First-principles data

crystal & symmetry & case & method & remark & volume [Å3/atom] & experimental value \\
\hline
Ti2SiGe & Pmma & +1.5% biaxial strain in the (100) plane & GGA-PBEsol & - & 17.2 & - \\
B2 HgMn & - & -0.5% uniaxial strain along [001] & GGA-PBEsol & - & 16.9 & unstrained HgMn (Pm-3m): volume = 18.38 Å³/atom (diffraction) \\
Ge & Fm3̄m & - & GFN1-xTB (tight binding) & - & 18.5 & Ge (Fd-3m): volume = 22.64 Å³/atom (298 K, diffraction) \\
Mg₃CTe & Pm3̄m & - & r²SCAN & - & 17.8 & - \\
WSiC₂ & P3m1 & - & GGA-PBE & - & 11.8 & - \\
CaPb₂TeO₆ & Fm3̄m & - & GGA-PBEsol & - & 14.0 & - \\
P₂Se₃ & R3̄m & - & PBE+D3 & - & 21.1 & - \\
tetragonal WO₃ & P4/ncc & - & GGA-PBEsol & - & 13.6 & volume = 13.74 Å³/atom (diffraction) \\
WMoO5 & C2/m & C2/m order with 71% unlike pairs & GGA-PBEsol & - & 13.1 & - \\
Ta₂O₅ & Pmm2 & - & SevenNet-l3i5 (machine-learned potential) & doubtful & 12.8 & Ta2O5 (Pmmm): volume = 12.73 Å³/atom (diffraction) \\
Ir₂Cu₃Al₃ & P6̄m2 & at 2 GPa & MACE-MPA-0 (machine-learned potential) & - & 14.6 & - \\
wurtzite BP & - & +2% biaxial strain in the (0001) plane & PET-OMat-S+D3(BJ) (machine-learned potential) & - & 11.9 & unstrained BP (F-43m): volume = 11.68 Å³/atom (diffraction) \\
TiVO₃ & R3̄ & +1% biaxial strain in the (11-20) plane & PET-OMat-S (machine-learned potential) & - & 11.1 & - \\
ZrGeO4 & Cmmm & - & GGA-PBEsol & - & 11.1 & ZrGeO4 (I41/a): volume = 10.41 Å³/atom (diffraction) \\
Ni₃Sn₂Bi₂ & C2/m & -2% biaxial strain in the (010) plane & PET-OMat-S (machine-learned potential) & - & 19.3 & - \\
SrAl₂PbO₆ & P4/mmm & at 2 GPa & DFT-LDA & - & 10.3 & - \\
MnP-type PtGe & Pnma & - & GGA-PBEsol & - & 16.2 & volume = 16.08 Å³/atom (diffraction) \\
Zr2SeS & Imm2 & - & r²SCAN & - & 19.0 & - \\
PbTl₂C₂ & P3̄m1 & - & rev-vdW-DF2 & - & 19.4 & - \\
TiMo₃Fe₈ & P3m1 & - & DFT-LDA & - & 11.4 & - \\
corundum (Al₂O₃) & - & - & RPBE & - & 8.9 & volume = 8.50 Å³/atom (diffraction) \\
Sb4GaAlAs6 & P3m1 & - & GGA-PBEsol & - & 29.3 & - \\
Na₃AlCSe & Ima2 & -2% biaxial strain in the (001) plane & GGA-PBEsol & - & 19.5 & - \\
WZrSiGe & Pmm2 & - & r²SCAN & - & 17.0 & - \\